{"formula": "wolframite-type MgWO4", "sg": "P2/c", "xc": "r²SCAN", "static dielectric constant": 13.3, "experimental value": "static permittivity = 18 (298 K, eps22 component, 5-500 kHz)"}
{"formula": "Nd2Ti2O7", "sg": "P21", "xc": "HSEsol", "static dielectric constant": 33.2, "experimental value": "static permittivity = 36 (ceramic, microwave)"}
{"formula": "columbite-type MgNb2O6", "xc": "PBE+D3", "static dielectric constant": 22.8, "experimental value": "static permittivity = 21 (ceramic, 298 K)"}
{"formula": "iron pyrite (FeS2)", "xc": "r²SCAN+D4", "static dielectric constant": 18.6, "experimental value": "static permittivity = 24.11"}
{"formula": "stibiocolumbite (NbSbO4)", "xc": "r²SCAN0", "static dielectric constant": 57.4}
{"formula": "BaZnF4", "sg": "Cmc21, orthorhombic", "xc": "LDA", "static dielectric constant": 12.1}
{"formula": "MgTe2O5", "sg": "Pbcn, orthorhombic", "xc": "revPBE+D3", "static dielectric constant": 15.8, "experimental value": "static permittivity = 10.5 (ceramic, at 5.3 GHz)"}
{"formula": "fluorite CdF2", "sg": "Fm-3m", "xc": "GGA-PBE", "static dielectric constant": 9.8, "experimental value": "static permittivity = 8.33 (fluorite, 298 K)"}
{"formula": "CdCl2-type NiCl2", "xc": "r²SCAN+U+rVV10, with HSE06's ε∞", "static dielectric constant": 5.3}
{"formula": "CaF2", "sg": "Fm-3m, cubic", "xc": "r²SCAN+D4", "static dielectric constant": 7.1, "experimental value": "static permittivity = 6.81 (cubic, single crystal, 300 K)"}
{"formula": "fersmite (CaNb2O6)", "xc": "r²SCAN", "static dielectric constant": 19.1, "experimental value": "static permittivity = 22.8 (298 K, component 11, at 5-500 kHz)"}
{"formula": "NiWO4", "sg": "P2/c, monoclinic", "xc": "HSE", "static dielectric constant": 14.8, "experimental value": "static permittivity = 17.4 (298 K, eps11, at 5-500 kHz)"}
{"formula": "NaBa4Sb3O12", "sg": "Im-3m", "xc": "BLYP", "static dielectric constant": 44.9, "experimental value": "static permittivity = 14.8 (cubic, at 1 MHz)"}
{"formula": "brucite Mg(OH)2", "xc": "r²SCAN0", "static dielectric constant": 6.8, "experimental value": "static permittivity = 8.9 (brucite)"}
{"formula": "cubic BaZrO3", "xc": "revPBE+D3", "static dielectric constant": 68.3, "experimental value": "static permittivity = 39"}
{"formula": "rock-salt RbBr", "sg": "Fm-3m", "xc": "B3LYP", "static dielectric constant": 5.5, "experimental value": "static permittivity = 5 (at 2 MHz)"}